compound; theory; volume per atom [Å³/atom]; experimental value
Th3P4-type Zr3N4; GGA-PBEsol; 10.8; volume = 10.94 Å³/atom (diffraction)